Calculated properties

formula & symmetry & functional & remark & ΔEf [eV atom⁻¹] & observed \\
\hline
Co2Rh & Fd-3m & HSE06 & doubtful: it includes the strain energy of another functional's geometry & -0.2 & - \\
Sr2AgLiTe2F2 & P-4m2 & HSE06 & - & -2.3 & - \\
Ba2HfSe4 & P21/m & PET-OMat-S (machine-learned potential) & - & -1.7 & - \\
Al3P2As & Immm & LDA & doubtful: it includes the strain energy of another functional's geometry & -0.3 & - \\
Ga12Cr & Im-3 & PBEsol & - & 0.0 & - \\
manganese(II) hexafluorotitanate & P-1 & PBEsol & - & -3.0 & - \\
WC-type ZrSe & P-6m2 & PET-OMat-S (machine-learned potential) & - & -1.3 & - \\
Hf2MnNaF11 & C2/m & PBE+U & - & -3.8 & - \\
SnV2TiS8 & P2/m & rVV10 & - & -0.9 & - \\
GaSc4SeS2 & P2/m & HSE06 & - & -1.6 & - \\
CuAg3Co3Rh & P-4m2 & r2SCAN & doubtful: it relaxed to a cell whose proportions differ from the given one's by over 8% & 0.3 & - \\
PtTiSi & P-62m & r²SCAN+rVV10 & - & -1.0 & - \\
AgIn2AsS2 & I-4m2 & PBEsol & - & -0.3 & - \\
SnHg2SiP4 & I-4 & r2SCAN & - & -0.1 & - \\
titania-II & - & PBEsol & - & -3.2 & TiO2 (rutile, P42/mnm): formation enthalpy = -218 kcal/mol (298 K) \\
MoPbF6 & R-3m & PBEsol & - & -2.4 & - \\
CuCoRu2Ti4 & Amm2 & rev-vdW-DF2 & doubtful: it includes the strain energy of another functional's geometry & -0.5 & - \\
ZnCo3Ti2 & R-3m & SevenNet-l3i5 (machine-learned potential) & - & -0.3 & - \\
MoTa4 & R-3m & PET-OMat-S (machine-learned potential) & - & -0.1 & - \\
Al5InNAs5 & P3m1 & SevenNet-0 (machine-learned potential) & - & -0.3 & - \\
Sn8Au2Ag3Co & Pm & GAM & doubtful: it includes the strain energy of another functional's geometry & 0.2 & - \\
Al3Zr2 & Cmcm & vdW-DF3-opt1 & doubtful: it includes the strain energy of another functional's geometry & -0.5 & Al3Zr2 (Fdd2): formation enthalpy = -270 kJ/mol, or -0.57 eV/atom (Knudsen effusion) \\
Ba3CaTe2Se2 & Imm2 & PET-MAD-S 1.6 (machine-learned potential) & - & -2.2 & - \\
InRu2Y3 & P4/mmm & PET-MAD-S 1.6 (machine-learned potential) & - & -0.5 & - \\
Hg2Ge2As3P & C2 & PBEsol & - & 0.0 & - \\
AlB4N3As2 & R3m & HSE06 & doubtful: it includes the strain energy of another functional's geometry & -0.2 & - \\
Si5Se7 & C2/m & LDA & doubtful: it includes the strain energy of another functional's geometry & -0.2 & - \\
zinc aluminum telluride & P-42m & PBEsol & - & -0.4 & - \\
NiCa2Si3 & P-62m & PET-OMat-S (machine-learned potential) & - & -0.5 & - \\
AlTa2V3 & P4/mmm & SOGGA & doubtful: it includes the strain energy of another functional's geometry & -0.1 & - \\
TiCaN2 & P3m1 & r2SCAN & - & -1.3 & - \\
SnCdSi2O6 & R-3 & rev-vdW-DF2 & - & -2.1 & - \\